Simulation summary

Task: estimate the r2SCAN result for the (100) surface of GeSi5 (Imm2) (3.9 Å film, hydrogen-capped).
Answer: conduction band minimum below the vacuum level 2.87 eV

Task: estimate the PBE+SOC result for an atomically thin sheet of WVS₄ (Pmmn) (1 layer).
Answer: E_vac − E_F 5.85 eV

Q: What does r2SCAN+rVV10 give for a neutral Cu interstitial in K2NiO2 (I4/mmm) (under -1% of biaxial strain in the (001) plane, 25-atom cell)?
A: The theoretical largest eigenvalue gap in the neighborhood of the Fermi level is 0.637 eV and the theoretical gap between the highest occupied and lowest unoccupied levels is 0.352 eV.

Task: estimate the LDA result for the neutral hafnium vacancy (V(Hf)) in t-HfO₂ (under +2.25% of biaxial strain in the (001) plane, 24-atom cell).
Answer: cell spin magnetic moment 3.998 μB and maximum site-projected spin moment 0.470 μB

Task: estimate the PBE result for CdSiO₃ (Cm).
Answer: theoretical energy gap 0.72 eV
As measured, CdSiO3 (P21/c) has a band gap of 5.1 eV (powder, 10 K, synchrotron UV-VUV luminescence excitation edge).

Task: estimate the LDA result for a (110) surface slab of TaNi₂ (about 11 Å thick).
Answer: mean density of states in a window of roughly ±0.2 eV centred on E_F 0.583 states/eV per atom

Q: What does PBE give for beta-Si₃N₄?
A: The mass density is 3.128 g/cm^3, the avg. NN distance r_NN is 1.745 Å, the unit-cell parameter a is 7.665 Å, the c is 2.927 Å and the average distance from Si to its 4 nearest neighbors is 1.747 Å.
When Si3N4 (P63/m) is measured, the density is 3.1 g/cm³ (β, ceramic, hot-pressed) and a = 7.595, c = 2.902 Å (β, X-ray diffraction).

Task: estimate the PBEsol result for the (101̄0) wurtzite ZnO surface (P6₃mc) (11.2 Å film).
Answer: conduction band minimum below the vacuum level 5.00 eV
Experiment gives it an electron affinity of 4.6 eV (single crystal, (10-10) face, sputtered and annealed, extrapolated to time zero after annealing, ARUPS).